formula, symmetry, case, theory, remark, result, expt.
Sr6ZnIn, "Cmmm, #65", -, LDA, -, DOS within ~0.2 eV of E_F 0.763 states/eV per atom, -
K2HgGeSe4, "I-42m, #121", -, PBEsol, -, elastic stiffness c33 68.01 GPa; elastic stiffness c44 6.74 GPa; ν_H 0.296; longitudinal acoustic velocity (polycrystalline average) 2.707 km/s; polycrystalline transverse sound velocity 1.458 km/s; Θ_D (elastic) 161.4 K, -
Nb2Mo2Cr6CoNi, "P2/m, #10", -, r2SCAN, -, DOS within ~0.4 eV of E_F 1.133 states/eV per atom, -
Co2PtGeSi2, P4/mmm, -, LDA, -, DOS within ~0.2 eV of E_F 0.667 states/eV per atom, -
Ta5Ni, "C2/m, #12", -, PBEsol, -, DOS within ~0.2 eV of E_F 0.893 states/eV per atom; relative energy E_rel (reference: P4/mmm structure) 3.43 meV per atom, -
Al3N2As, Cmc21, +0.75% biaxial strain in the (001) plane, PBEsol, -, conduction-band effective mass 0.33 m_0, -
InGa4AlN6, "P3, #143", under uniaxial strain of -1.5% in the [0001] direction, LDA, -, energy difference ΔE with respect to the unstrained lattice 2.629 meV per atom; uniaxial stress (tension positive) -4.649 GPa, -
MgTiZnGa, "Pmmm, #47", -, PBEsol, -, volume per atom 15.8 Å³ per atom, -
Sn2ZrS4Te2, "P-3m1, #164", at a pressure of 2 GPa, r2SCAN+rVV10, -, DOS within ~0.2 eV of E_F 0.245 states/eV per atom, -
C18H4I4N4S4, "P-1, #2", at a pressure of 4 GPa, M06-HF, -, computed minimum direct energy gap 6.815 eV, -
mitrofanovite Pt3Te4, R-3m, -, HSE06, -, computed bandgap energy 0.00 eV, "band gap = 0 eV (trigonal layered mitrofanovite, metallic, no gap)"
C4F6, "R-3m, #166", at a pressure of 4.5 GPa, TASK, doubtful, harmonic average of the effective mass of holes over crystal directions 8.365 m_0, -
IrCo4NiGa2, R-3m, -, PBEsol+DMFT, -, largest local d moment surviving at long times in the paramagnet 0.905 Bohr magnetons; max. instantaneous d moment 1.598 Bohr magnetons; effective mass enhancement 2.365, -
Cs2SnCl2At2, "I4/mmm, #139", at a pressure of 2 GPa, r2SCAN, -, conduction-band effective mass 0.24 m_0, -
Ta6CuAu, "P4/mmm, #123", -, PET-OMAD-S (machine-learned potential), -, Voigt–Reuss–Hill shear modulus 47.87 GPa; Young's modulus (Voigt–Reuss–Hill average) 132.2 GPa; elastic stiffness c11 221.2 GPa; elastic stiffness c12 194.8 GPa; elastic stiffness c13 146.0 GPa; elastic stiffness c33 249.6 GPa, -
Pt5SSe4Te5, P3m1, +0.5% biaxial strain in the (0001) plane, rSCAN, -, DOS within ~0.4 eV of E_F 0.341 states/eV per atom, -
MgHfSi2O7, C2, -, SevenNet-0 (machine-learned potential), -, incompressibility 141 GPa, -
NbRu3O8, C2/m, +1% biaxial strain in the (001) plane, PBEsol, -, volume per atom 10.8 Å³ per atom, -
ThRhAs, "F-43m, #216", in the ThRhSb lattice, revM06, -, computed bandgap energy 2.10 eV, -
K2InGaSb2, "Cm, #8", -, LDA, -, volume per atom 31.9 Å³ per atom, -
WRu3CoSi5, "P4mm, #99", (001) in-plane biaxial strain of +1.2%, PBEsol, -, DOS within ~0.2 eV of E_F 0.479 states/eV per atom; energy difference ΔE with respect to the unstrained lattice 4.919 meV per atom; avg. in-plane stress (+ = tension) 5.420 GPa, -
In7Pb5, "Pmm2, #25", (001) in-plane biaxial strain of +0.75%, r2SCAN, -, lattice parameter along the a axis 3.366 angstrom; cell parameter along the b axis 10.56 angstrom; lattice parameter c 9.713 angstrom; density 8.852 g/cm³; average nearest-neighbor distance 3.352 angstrom; shortest In–neighbor distance in the first coordination shell 3.324 angstrom, -
SrReF6, "R-3m, #166", -, PBEsol, -, elastic stiffness c11 70.19 GPa; elastic stiffness c12 63.13 GPa; elastic stiffness c13 41.18 GPa; elastic stiffness c33 129.5 GPa; elastic stiffness c44 15.74 GPa; largest on-site spin moment 1.688 Bohr magnetons, -
Sb2Se2Te, "R-3m, #166", under uniaxial strain of +1% in the [11-20] direction, HSE06+D3, -, lattice parameter along the a axis 4.091 angstrom; lattice parameter c 29.57 angstrom; density 6.111 g/cm³; average nearest-neighbor distance 2.852 angstrom; shortest Te–neighbor distance in the first coordination shell 3.128 angstrom; largest Te–ligand distance in the first coordination shell 3.131 angstrom, "unstrained Sb2Se2Te (tetradymite type, R-3m): a = 4.105 Å"